DFT results

formula, symmetry, system, method, remark, result, expt.
Hf₂WAu, Cmmm, -, PBEsol, -, mean atomic volume 18.4 Å³ per atom, -
WRh, Pmma, -, PBEsol, -, polycrystalline shear wave velocity 3.154 km s⁻¹; ΘD (elastic) 429.5 K, -
LiCd2GaS4, I-42m, -, PBEsol, -, static dielectric constant κ 8.8, -
PbSe (lead monoselenide), P2₁/m, at 1.5 GPa, PET-MAD-S 1.6 (machine-learned potential), without LO-TO splitting, highest phonon wavenumber at q = 0 (without LO–TO splitting) 162 1/cm, -
thortveitite-type indium digermanate, -, ε_biax = +0.5% in the (001) plane, vdW-DF, -, strain-induced change in total energy 0.312 meV/atom; direction-averaged in-plane stress σip (positive for tension) 0.682 GPa, -
Sc₂Au₃In₂, R3̄m, -, MACE-MPA-0 (machine-learned potential), -, bulk modulus B0 71 GPa, -
Sr₂Au₂AsPO₈, Amm2, -, HSE06, -, calculated minimum direct energy gap 3.744 eV, -
Mg₂BeP₂, P3m1, -, r2SCAN, -, mean atomic volume 17.7 Å³ per atom, -
ScNbSe₄, C2/m, -, SCAN, -, calculated E_gap 0.35 eV, -
B1 cadmium monosulfide, -, [110] axis strained uniaxially by -0.5%, PET-MAD-S 1.6+D3(BJ) (machine-learned potential), -, mean atomic volume 19.8 Å³ per atom, unstrained CdS (F-43m): volume = 24.81 Å³/atom (diffraction)
In₂Ga₂PAs₃, P3m1, at 2 GPa, r2SCAN+D3(BJ)-ATM, -, mean atomic volume 23.9 Å³ per atom, -
KInO₂, P6₃/mmc, ε_biax = +2% in the (112̄0) plane, r2SCAN, without LO-TO splitting, highest phonon wavenumber at q = 0 (without LO–TO splitting) 505 1/cm, -